First-principles data

Q: What does r²SCAN give for the (001) surface of intermetallic Rh2ZnIn5 (P42/m, #84) (3.6 Å thick film)?
A: The electron work function is 4.05 eV.

Q: What does vdW-DF3-opt2 give for the (001) surface of BaRh4Sn6 (I-42m) (14.4 Å film)?
A: The electron work function is 4.31 eV.

Q: What does r2SCAN+D3(BJ)+SOC give for the (110) surface of intermetallic Mg2YAg (F-43m, #216) (12.4 Å thick film) (remark: doubtful: it includes the strain energy of another functional's geometry)?
A: The surface energy σ is 1.18 J/m².

Q: What does HSE give for the (010) surface of Hf2PtGe2 (C2/m) (4.0 Å film)?
A: The density of states N(E) averaged over approximately EF ± 0.2 eV is 0.437 states/eV per atom.

Task: estimate the r2SCAN+SOC result for a neutral As-on-Sb antisite in Cs4Au2AsSb (Amm2) (32-atom cell, from the pure elements) (remark: doubtful: it includes the strain energy of another functional's geometry).
Answer: energy of formation 0.13 eV

Task: estimate the r²SCAN result for CoPt (P21/m).
Answer: net magnetic moment μ 1.23 Bohr magnetons per atom
When CoPt (P4/mmm) is measured, the net moment is 1.2 μB/atom.

Q: What does GAM give for Cd3Zn2Te5 (cadmium zinc telluride) (Cm, #8)?
A: The formation energy from the elements is -0.36 eV per atom.

Q: What does HSE give for a (100) thin film of K2CdGeSe4 (thickness ≈ 8 Å, indices referred to the ordered cell)?
A: The E_vac − E_CBM is 3.58 eV.

Task: estimate the r²SCAN result for the (100) surface of IrB (iridium boride) (P4/nmm, #129) (12.8 Å thick film).
Answer: mean nearest-neighbour (NN) spacing 2.038 angstrom, vertical distance between the film's topmost and bottommost nuclei 11.34 angstrom and smallest interatomic separation 1.947 angstrom

Q: What does r²SCAN give for a neutral sulfur monovacancy (v_S) in V2CS (R-3m, #166) (28-atom host supercell)?
A: The average outward breathing displacement of the defect's nearest neighbours is 0.011 angstrom and the maximum host-atom displacement Δr_max is 0.067 angstrom.

Task: estimate the GGA-PBEsol result for the (010) surface of Ta3W2Mo3 (Immm) (9.0 Å film).
Answer: electron work function 4.70 eV

Task: estimate the PET-OMAD-S (machine-learned potential) result for ScZrRuGa (P4mm).
Answer: cell volume per atom 17.3 A^3/atom